PET-MAD-S 1.6+D3(BJ) (machine-learned potential) predicts that RbLiCdS2 (I-4m2, tetragonal) has a volume of 23.7 Å³ per atom. r²SCAN predicts that Ag2HgSnTeSe3 (Cm) has a volume of 29.5 Å³ per atom. GGA-PBEsol predicts that VRhSb (F-43m, cubic) has a volume of 18.0 Å³ per atom. HSE predicts that Sc4AgAl3 (I4/mmm) has a volume of 19.7 Å³ per atom. r²SCAN predicts that Ni2MnCu (C2/c, monoclinic) (remark: not the ground state) has a volume of 11.6 Å³ per atom. HSE gives VW (Fd-3m) (+1.5% biaxial strain in the (111) plane) a volume of 14.5 Å³ per atom. r2SCAN+rVV10 gives SbSeCl (C2/m, monoclinic) a volume of 27.4 Å³ per atom. vdW-DF predicts that Au2Pt (Immm, orthorhombic) has a volume of 18.3 Å³ per atom. GGA-PBEsol gives Sc3YAl2N6 (P-3m1, trigonal) a volume of 10.7 Å³ per atom. LDA predicts that geikielite (magnesium titanate) (R-3, rhombohedral) has a volume of 10.0 Å³ per atom. When it is measured, the volume is 10.25 Å³/atom (diffraction). B1WC gives Pd3PtAg2S6 (P-3m1, trigonal) (at a pressure of 16 GPa) a volume of 15.5 Å³ per atom. r2SCAN-L gives HfNiAl5 (P4/mmm, tetragonal) a volume of 15.8 Å³ per atom.